DFT (PBEsol) gives Si6Ge5C (P1) a calculated density of 3.723 g/cc, an average nearest-neighbor distance of 2.190 Å, an a of 5.647 Å, a unit-cell edge length b of 7.528 Å, a c-axis length of 12.65 Å and an average distance between Ge and its 4 nearest neighbours of 2.418 Å.
MACE-MPA-0 (machine-learned potential) predicts that a (001) slab of rock-salt niobium carbide (Fm-3m) (11.2 Å film) has a specific surface energy of 1.56 J/m^2. When NbC (Fm-3m) is measured, the mean surface energy is 2.35 J/m².
DFT (PBE) predicts that MoCoSi (Pnma) has an a of 6.039 Å, a unit-cell edge length b of 3.626 Å, a c-axis length of 6.913 Å, a calculated density of 8.029 g/cc, an average nearest-neighbor distance of 2.354 Å and a shortest interatomic distance d_min of 2.264 Å.
DFT-LDA gives an isolated sheet of MnFeSSe (Pmm2) (2 layers) (remark: doubtful: the cells may be in different spin or electronic states, so their differences needn't come from the stated change) a magnetization M of 0.25 μB/atom.
revPBE+D3(BJ) gives a (100) slab of GeSiO4 (P-421m) (8.6 Å film) an ionization energy of 8.26 eV.
r2SCAN meta-GGA gives Pt2AgCu3 (Amm2) a N(E) within ~0.2 eV of EF of 0.331 states/eV per atom.
optB88-vdW predicts that Mn substituting for Ni in Co3NiAl4 (Im-3m) (1 in 4) has a N(E) within ~0.4 eV of EF of 0.568 states/eV per atom, a spin polarization P close to the Fermi level of 8.32 %, a net spin magnetisation per cell of 1.455 μ_B and a maximum atom-resolved spin moment of 0.172 μ_B.
HSE06 hybrid DFT predicts that Sn3Si8Ge (P31m) has a calculated VBM–CBM gap of 0.39 eV.
DFT (PBEsol) gives YLu2ScO6 (R3) a V/N of 14.0 A^3/atom.
DFT (PBE) gives a (101) film of NiFe (about 10 Å thick ({111} on the underlying cubic axes), with Al for the outermost Fe) a N(E) within ~0.2 eV of EF of 0.640 states/eV per atom, a spin polarization P close to the Fermi level of -26.17 % and a maximum atom-resolved spin moment of 2.678 μ_B.
rev-vdW-DF2 predicts that Sn2Re2AsS7 (Cm) (far pair) has a N(E) within ~0.4 eV of EF of 0.292 states/eV per atom.
DFT (PBEsol) gives the (11-20) surface of In2GaAl2P5 (R3m) (4.0 Å film) an ionization energy of 5.73 eV.
r2SCAN meta-GGA predicts that a neutral missing Sb atom (v_Sb) in half-Heusler NiMnSb (24-atom cell) has a N(E) within ~0.4 eV of EF of 0.335 states/eV per atom, a spin polarization P close to the Fermi level of 38.38 %, a net spin magnetisation per cell of 32.89 μ_B and a maximum atom-resolved spin moment of 3.998 μ_B.
PET-OMat-S (machine-learned potential) predicts that spinel cadmium chromium sulfide has a V/N of 19.6 A^3/atom. When it is measured, the volume is 19.05 Å³/atom (diffraction).
optB88-vdW predicts that a neutral Ta interstitial in TaNbO5 (Pm) (28-atom cell) (remark: doubtful: the moment doesn't fit the electron count, so bands are partly filled on this k-mesh) has a net spin magnetisation per cell of 0.852 μ_B and a maximum atom-resolved spin moment of 0.245 μ_B.
DFT (PBEsol) predicts that Sc3Ga2Al3N8 (Pm) (remark: doubtful) has a hole effective mass mh* harmonically averaged over directions of 4.880 m0.